Calculated properties

We ran LDA+SOC on Ca₄Bi₂PN (No. 38) and found that its density of states N(E) averaged over approximately E_F ± 0.2 eV is 0.259 states/eV per atom. When InYAs₂N₄ (No. 115) is calculated with PET-OMAD-S (machine-learned potential) (remark: without LO-TO splitting), the highest optical phonon frequency at Γ is 581 cm-1. When ordered Cd₀.₂₅Hg₀.₂₅Zn₀.₅S (No. 156) is calculated with PBE, the computed smallest valence-to-conduction band gap at the same k-point is 0.712 eV. When ScAlTa₂O₈ (No. 44) is calculated with PBE, the heat of formation is -3.0 eV atom⁻¹. We ran PBEsol on NbCo6Ge3Si3 (P6mm) (+3% shear strain between [0001] and [1-100]) and found that its density of states N(E) averaged over approximately E_F ± 0.4 eV is 0.680 states/eV per atom, its strain-induced change in total energy is 3.769 meV atom⁻¹ and its shear stress is 3.331 GPa. We ran PET-MAD-S 1.6 (machine-learned potential) on WC-type molybdenum mononitride (No. 187) (remark: without LO-TO splitting) and found that its highest optical phonon frequency at Γ is 390 cm-1. We ran LDA on a sheet of GeBiSbS4 (+3.2% biaxial strain in its plane) and found that its strain-induced change in total energy is 13.10 meV atom⁻¹ and its mean normal membrane stress (tension positive) is 3.727 N/m. Experimentally, Pt (Fm-3m) at ambient pressure has a volume of 15.09 Å³/atom (diffraction). We ran EAM (force field) on face-centered cubic platinum (at 5 GPa) and found that its mean atomic volume is 15 Å^3/atom.